[DFT (PBEsol)] GdCu4In [F-43m]: unit cell dimension a = 7.155 Å, ρ_calc = 9.542 g/cc, average nearest-neighbour interatomic distance = 2.667 Å [lab value: a = 7.233 Å (295 K, powder X-ray diffraction)]
[r2SCAN meta-GGA] Sc2InN3 [Immm, orthorhombic], at 15 GPa: unit cell dimension a = 3.171 Å, lattice parameter b = 4.469 Å, unit-cell parameter c = 9.434 Å, ρ_calc = 6.130 g/cc, average nearest-neighbour interatomic distance = 2.198 Å, smallest first-neighbour distance of scandium = 2.179 Å
[HSE06 hybrid DFT] KBrF2 [R-3m]: unit cell dimension a = 4.317 Å, unit-cell parameter c = 18.27 Å, ρ_calc = 2.653 g/cc, average nearest-neighbour interatomic distance = 2.153 Å
[r2SCAN+D3(BJ)] 1T-TiSe2, -1.2% uniaxial strain along [1-100]: unit cell dimension a = 3.505 Å, unit-cell parameter c = 6.058 Å, ρ_calc = 5.263 g/cc, average nearest-neighbour interatomic distance = 2.535 Å, smallest first-neighbour distance of titanium = 2.535 Å, distance from Ti to its farthest first-shell neighbor = 2.545 Å [lab value: unstrained TiSe2 (hexagonal, P-3m1): a = 3.54, c = 6.007 Å, density 5.26 g/cm³]